Simulation summary

Formula, Symmetry, System, Method, Remark, Result, expt.
Ga3P2Sb, I-4m2, -, HSE06@PBE, -, calculated maximum bandgap in the neighbourhood of the Fermi energy 1.153 eV; calculated highest occupied to lowest unoccupied eigenvalue gap 1.153 eV, "Ga3P2Sb (alloy, F-43m): band gap = 1.65 eV (film)"
FeNiSb2S2, Pm, -, PBE, doubtful, electronic DOS in a window of about ±0.4 eV centered on the Fermi energy 0.561 states/eV per atom, -
Pb5S3Se2, Immm, "(010) surface, 9.2 Å film", TPSS, -, calculated smallest valence-to-conduction band gap at the same k-point 0.999 eV, -
Zr2CS MAX phase, -, "neutral Zr-on-C antisite, 32-atom cell", r²SCAN, -, electronic DOS in a window of about ±0.4 eV centered on the Fermi energy 0.300 states/eV per atom, -